Computed values

When O2Sn (rutile, P42/mnm) is measured, the highest zone-centre phonon is 782 cm⁻¹ (single crystal, B2g). With PBEsol, we obtain for O2Sn in #152 (remark: without LO-TO splitting) a highest Γ-point phonon frequency of 752 1/cm.
Calculations on ZrN in P63/mmc (-0.5% uniaxial strain along [0001]) with r2SCAN (remark: without LO-TO splitting) yield a highest Γ-point phonon frequency of 473 1/cm.
With PET-OMAD-S (machine-learned potential), we obtain for a 2D slab of GaP (same cell size and shape as GaAs) (remark: without LO-TO splitting) a highest Γ-point phonon frequency of 357 1/cm.
Calculations on W2MoSi6 in C222 with PBEsol (remark: without LO-TO splitting) yield a highest Γ-point phonon frequency of 421 1/cm.
With LDA, we obtain for ordered Mg0.5Zn0.5 in #187 ((0001) in-plane biaxial strain of +1.5%, no out-of-plane cell relaxation) (remark: without LO-TO splitting) a highest Γ-point phonon frequency of 260 1/cm.
With PBEsol, we obtain for N4Ni3 in #227 (remark: without LO-TO splitting) a highest Γ-point phonon frequency of 687 1/cm.
Measurements on unstrained ZrGeO4 (I41/a) find a highest zone-centre phonon of 802 cm⁻¹ (powder, Raman spectroscopy). Calculations on ZrGeO4 in Cmmm (on the lattice of TiGeO4) with PBE (remark: without LO-TO splitting) yield a highest Γ-point phonon frequency of 891 1/cm.
With vdW-DF-cx, we obtain for ordered Sc0.5In0.5N in #166 (remark: without LO-TO splitting) a highest Γ-point phonon frequency of 573 1/cm.
With MACE-MPA-0 (machine-learned potential), we obtain for Si3Sn in P-4m2 (+1.6% biaxial strain in the (001) plane, other dimensions held) (remark: without LO-TO splitting) a highest Γ-point phonon frequency of 385 1/cm.
Calculations on a sheet of Ge2SSe (+1% biaxial strain in its plane) with PET-MAD-S 1.6 (machine-learned potential) (remark: doubtful: it relaxed to a cell whose proportions differ from the given one's by over 8%; without LO-TO splitting) yield a highest Γ-point phonon frequency of 336 1/cm.
With PBEsol, we obtain for WC-type MoN (biaxial ε_∥ = -3%, (10-10) plane) (remark: without LO-TO splitting) a highest Γ-point phonon frequency of 563 1/cm.
Experimentally, FeSi (P213) has a highest zone-centre phonon of 454 cm⁻¹ (cubic B20, single crystal, 4 K, far-infrared reflectivity). Calculations on epsilon-FeSi in P213 with PBE (remark: without LO-TO splitting) yield a highest Γ-point phonon frequency of 462 1/cm.
Calculations on AgBrClLi in #156 (biaxial ε_∥ = +3%, (10-10) plane) with PBE (remark: without LO-TO splitting) yield a highest Γ-point phonon frequency of 263 1/cm.
With PBE, we obtain for Ag2AlMg in #225 (remark: without LO-TO splitting) a highest Γ-point phonon frequency of 234 1/cm.
Calculations on a 2D slab of ordered W0.5Mo0.5S2 (under an in-plane biaxial strain of -0.5%) with PBE (remark: without LO-TO splitting) yield a highest Γ-point phonon frequency of 450 1/cm.
With PBEsol, we obtain for O4TaV in #115 (remark: without LO-TO splitting) a highest Γ-point phonon frequency of 695 1/cm.
Calculations on Si2CGe in P3m1 (-2.4% uniaxial strain along [0001]) with r2SCAN (remark: without LO-TO splitting) yield a highest Γ-point phonon frequency of 754 1/cm.
With SevenNet-0 (machine-learned potential), we obtain for Co5Fe4Ni in #65 (remark: doubtful: it relaxed to a cell whose proportions differ from the given one's by over 8%; without LO-TO splitting) a highest Γ-point phonon frequency of 259 1/cm.
Calculations on W3MnCo4P4 in Pm with MACE-MPA-0 (machine-learned potential) (remark: without LO-TO splitting) yield a highest Γ-point phonon frequency of 410 1/cm.
Experimentally, Si0.5Ge0.5 (diamond-type random alloy, Fd-3m) has a highest zone-centre phonon of 490 cm⁻¹ (film, 300 K, Raman scattering). Calculations on zinc-blende Si0.5Ge0.5 (biaxial ε_∥ = +1.2%, (110) plane) with PBE (remark: without LO-TO splitting) yield a highest Γ-point phonon frequency of 396 1/cm.
With PET-OMat-S (machine-learned potential), we obtain for LaNi2SiSn in #107 (remark: without LO-TO splitting) a highest Γ-point phonon frequency of 327 1/cm.
With LDA, we obtain for CuAl in Pm-3m (remark: without LO-TO splitting) a highest Γ-point phonon frequency of 269 1/cm.
Calculations on ordered Si0.5Ge0.25Sn0.25 in #25 with GFN1-xTB (tight binding) (remark: without LO-TO splitting) yield a highest Γ-point phonon frequency of 458 1/cm.
With PET-MAD-S 1.6 (machine-learned potential), we obtain for ThZn2 in #191 (strained +2.4% in shear between [1-100] and [11-20]) (remark: without LO-TO splitting) a highest Γ-point phonon frequency of 177 1/cm.
With PBEsol, we obtain for ordered Ga0.5Al0.5N in #156 (remark: without LO-TO splitting) a highest Γ-point phonon frequency of 699 1/cm.
With MACE-MPA-0 (machine-learned potential), we obtain for Ba2Se6SnZr in #123 (remark: without LO-TO splitting) a highest Γ-point phonon frequency of 183 1/cm.
Calculations on C4SrZr in #12 with PET-OMat-S (machine-learned potential) (remark: without LO-TO splitting) yield a highest Γ-point phonon frequency of 1624 1/cm.
When AlAs (zinc blende, F-43m) is measured, the highest zone-centre phonon is 363 cm⁻¹ (Raman). With BLYP, we obtain for NiAs-type AlAs (remark: without LO-TO splitting) a highest Γ-point phonon frequency of 352 1/cm.
With PET-OMat-S (machine-learned potential), we obtain for a 2D slab of SeSn (same cell size and shape as GeSe) (remark: without LO-TO splitting) a highest Γ-point phonon frequency of 180 1/cm.
With PET-OMat-S (machine-learned potential), we obtain for GeSc3Sn in #221 (remark: without LO-TO splitting) a highest Γ-point phonon frequency of 386 1/cm.
With r2SCAN, we obtain for Sn3SiGe4 in P3m1 (remark: without LO-TO splitting) a highest Γ-point phonon frequency of 369 1/cm.
With MACE-MPA-0 (machine-learned potential), we obtain for Ca2Cl2CoO2 in #139 (remark: without LO-TO splitting) a highest Γ-point phonon frequency of 530 1/cm.